Simulation summary

At the DFT-PBE level, Mg3CdZn4O8 (Pm) shows a volume per atom of 12.8 Å³ per atom.
At the DFT-PBEsol level, half-Heusler ScNiBi (F-43m) shows a volume per atom of 19.5 Å³ per atom.
Experimentally, Ag2O (Pn-3m) has a volume of 17.50 Å³/atom (diffraction). According to DFT-PBE, anti-CdI2-type Ag2O has a volume per atom of 14.7 Å³ per atom.
As measured, MgSc (Pm-3m) has a = 3.597 Å (CsCl type, stoichiometric composition). At the DFT-r2SCAN level, B2 MgSc (Pm-3m) shows a density ρ of 2.469 g/cc, a nearest-neighbor distance averaged over all atoms of 3.116 angstrom, a lattice parameter a of 3.598 angstrom and an average Sc-site bond length (8 nearest neighbors) of 3.116 angstrom.